Within r2SCAN+D4, C5H10CdN4O4S2 in P212121 (at 6 GPa) is found to have a V/N of 9.1 Å³ per atom.
SnGeSSe3 in P21/m (+1.5% biaxial strain in the (100) plane) was studied in rev-vdW-DF2, where its V/N equals 24.2 Å³ per atom.
Within rVV10, C7H5P in Pc (+0.5% uniaxial strain along [010]) is found to have a V/N of 11.8 Å³ per atom.
orthorhombic ordered HfTiCdAl0.5Ga0.5 in Pmm2, #25 was studied in DFT-HSE06, where its V/N equals 18.4 Å³ per atom.
In experiments on C8H20Cu2I2N4S4 (P-1) at ambient pressure, the volume is 12.75 Å³/atom (296 K, diffraction). triclinic C8H20Cu2I2N4S4 in P-1, #2 (at 2 GPa) was studied in r2SCAN+D3(BJ), where its V/N equals 10.8 Å³ per atom.
Within DFT-PBEsol, Hg3STe2 in Imm2 is found to have a V/N of 31.3 Å³ per atom.
hexagonal ZnAuRh2Ba4 in P-6m2, #187 was studied in SevenNet-0 (machine-learned potential), where its V/N equals 39.6 Å³ per atom.
Within DFT-PBEsol, tetragonal NiMnYP2 in I-4m2, #119 is found to have a V/N of 13.7 Å³ per atom.
In experiments on unstrained GaTe (C2/m), the volume is 29.94 Å³/atom (diffraction). Within DFT-r2SCAN, rock-salt GaTe in Fm-3m (+0.5% uniaxial strain along [110]) is found to have a V/N of 25.2 Å³ per atom.
Within r2SCAN0, tetragonal OsBeSi in I4mm, #107 is found to have a V/N of 11.1 Å³ per atom.
monoclinic GaPdCa in P21/c, #14 was studied in HISS, where its V/N equals 21.1 Å³ per atom.
WAs in Cmcm was studied in HISS, where its V/N equals 15.4 Å³ per atom.